## trigonal Co4Ag5Sn3 (P3m1, trigonal)
DFT-PBEsol results
density of states within about 0.4 eV of the Fermi level: 0.789 states/eV per atom
spin polarisation near the Fermi level: -46.11 %
largest spin moment on one atom: 1.710 μB

## trigonal Mo4Se3Te5 (P3m1, trigonal)
rev-vdW-DF2 results
volume: 23.5 Å³/atom

## SnGeS2 (Pm)
DFT (LDA) results
volume: 20.8 Å³/atom

## tetragonal Ruddlesden-Popper Sr3Hf2O7 (I4/mmm, tetragonal), pressure: 6 GPa
DFT-HSE06 results
theoretical band gap: 5.28 eV

## rhombohedral In2SeS (R3m, rhombohedral), -0.75% (0001) biaxial strain
PET-OMAD-S+D3(BJ) (machine-learned potential) results
energy relative to the unstrained cell: 0.732 meV/atom
mean in-plane stress, positive in tension: -0.623 GPa

## trigonal Ge5Si2C (P3m1, trigonal), +0.5% (0001) biaxial strain
DFT (LDA) results
volume: 19.0 Å³/atom

## trigonal HgZnAsI (P3m1, trigonal)
PBE+D3(BJ) results
energy of formation: -0.24 eV/atom

## CdI2, sheet, +4% biaxial strain in its plane
DFT-PBE results
theoretical band gap: 2.56 eV

## trigonal HgZn3S4 (P3m1, trigonal), +1.5% (0001) biaxial strain
DFT-PBE results
strain normal to the (0001) plane: -0.940 %

## orthorhombic In3Ga2Sb3As2 (Imm2, orthorhombic)
DFT-PBE results
volume: 31.4 Å³/atom

## zinc-blende SiGe
DFT-PBEsol results
lattice constant a: 5.538 Å
density: 3.938 g/cm³
mean distance to the nearest neighbour: 2.398 Å
shortest distance from Ge to its first shell of neighbours: 2.398 Å
longest distance from Ge to its first shell of neighbours: 2.398 Å

## tetragonal CsBrF (I4/mmm, tetragonal), +1.5% (001) biaxial strain
DFT-PBE results
energy relative to the unstrained cell: 1.547 meV/atom
mean in-plane stress, positive in tension: 0.524 GPa

## orthorhombic Pb2SnSe3 (Immm, orthorhombic)
DFT-PBEsol results
volume: 27.7 Å³/atom

## orthorhombic CoAgGe2 (Pmn21, orthorhombic)
DFT-PBEsol results
density of states within about 0.2 eV of the Fermi level: 0.401 states/eV per atom

## Heusler MnFe2Al (Fm-3m), on the lattice of MnFe2Si
DFT-r2SCAN results
net moment: 1.35 μB/atom
experimental value: unstrained MnFe2Al (Fm-3m): saturation moment per atom = 0.395 μB (magnetization)

## rhombohedral SnZnTe2 (R-3m, rhombohedral)
DFT-PBEsol results
energy of formation: -0.21 eV/atom